Computed values

Compound  Symmetry  System  Theory  Remark  Result  experiment
GeSi2N4  Pm, no. 6  -  DFT-PBEsol  -  mean electron effective mass 0.41 m_e  -
Hf4CN3  C2/m, no. 12  starting from C2/m structure 2  DFT-PBE  -  formation energy -1.7 eV/atom  -
W3MoTe8  P-6m2  -1.5% biaxial strain in the (0001) plane  DFT (LDA)  -  hole mass (harmonic mean over directions) 0.551 m_e  -
2H-WSe2  -  -  DFT (LDA)  -  volume 20 Å³/atom  volume = 20.15 Å³/atom (diffraction)
B1 NaBr  -  -  DFT-PBEsol  without LO-TO splitting  highest zone-center phonon frequency 137 cm-1  NaBr (Fm-3m): highest zone-centre phonon = 135 cm⁻¹ (film, far-infrared transmission)
B2 RuAl  Pm-3m, no. 221  at a pressure of 7.5 GPa  DFT (LDA)  -  volume 13 Å³/atom  RuAl (Pm-3m) at ambient pressure: volume = 13.39 Å³/atom (diffraction)
LiAgH2  R-3m  -  DFT-r2SCAN  -  calculated smallest direct gap 1.162 eV  -
cubic LaAlO3  Pm-3m  -0.8% biaxial strain in the (001) plane  PET-MAD-S 1.6 (machine-learned potential)  -  volume 11 Å³/atom  unstrained LaAlO3 (Pm-3m): volume = 11.11 Å³/atom (diffraction)
Cd2HgZnS4  P3m1, no. 156  (0001) in-plane biaxial strain of +1.6%  GW (G0W0@PBE)  -  calculated smallest direct gap 1.205 eV  -
Pd2Au3Ag2Si3  P2/m, no. 10  -  PET-OMat-S (machine-learned potential)  -  shear modulus (Hill average) 22.57 GPa; Young's modulus (Hill average) 63.51 GPa  -
BaSrNb2O6  P4/mmm  -  MACE-MPA-0 (machine-learned potential)  -  volume 14 Å³/atom  -
Pd3Bi2AlI2  I-4m2, no. 119  lattice fixed to that of Pd3In2AlI2  PBE+D3(BJ)  -  mean distance to the nearest neighbour 2.818 Å; mean distance from the Bi site to its 10 nearest neighbours 3.014 Å  -
Y2PTe2Se  P-3m1, no. 164  lattice fixed to that of Y2PTe2S  DFT-PBE  -  mean distance to the nearest neighbour 2.825 Å; mean distance from the Se site to its 6 nearest neighbours 2.794 Å  -
In2GaAlSb4  P-4m2, no. 115  -  DFT-PBE  -  shear modulus (Hill average) 22.81 GPa; Young's modulus (Hill average) 57.77 GPa; elastic constant C11 74.83 GPa; elastic constant C12 18.32 GPa; elastic constant C13 30.40 GPa; elastic constant C33 62.35 GPa  -
FeBi2Se4  -  sheet, biaxial strain ε_∥ = +3%  DFT-PBE  -  net magnetic moment 0.0 μB/atom  -
CaCd2As2  P-3m1, no. 164  (0001) in-plane biaxial strain of -1%  LDA (VWN)  doubtful: the gap is so narrow that the bands may be crossed or inverted  calculated band gap 0.0 eV  -
ordered Al0.5In0.5  Pm-3m, no. 221  -  DFT-PBE  doubtful  energy relative to the P4/mmm structure 31.76 meV/atom  -
Ge2SiN4  P2_1/m, no. 11  -  GLLB-SC  -  mean electron effective mass 0.34 m_e  -
Hf3VSe8  -  sheet, biaxial strain ε_∥ = +1.6%  revPBE  doubtful: the average over energy may be far from the value at the Fermi level itself, and can even change the other way  density of states within about 0.2 eV of the Fermi level 0.505 states/eV per atom  -
Cd3S2Te  I-4m2, no. 119  -  DFT-PBE  -  shear modulus (Hill average) 15.41 GPa; Young's modulus (Hill average) 41.58 GPa; elastic constant C11 73.49 GPa; elastic constant C12 26.56 GPa; elastic constant C13 39.58 GPa  -
PdNiGe2  Pmc2_1, no. 26  (001) in-plane biaxial strain of -1.5%  DFT-r2SCAN  -  volume 15 Å³/atom  -
MoSn2Se6  C2/m  on the lattice of MoSn2S6  rev-vdW-DF2  -  net magnetic moment 0.1 μB/atom  -
Ca2AsF  P-3m1  -  DFT-r2SCAN  -  mean electron effective mass 0.18 m_e  -
Hf2Ti3CN4  R3m, no. 160  -  MACE-MPA-0 (machine-learned potential)  -  volume 11 Å³/atom  -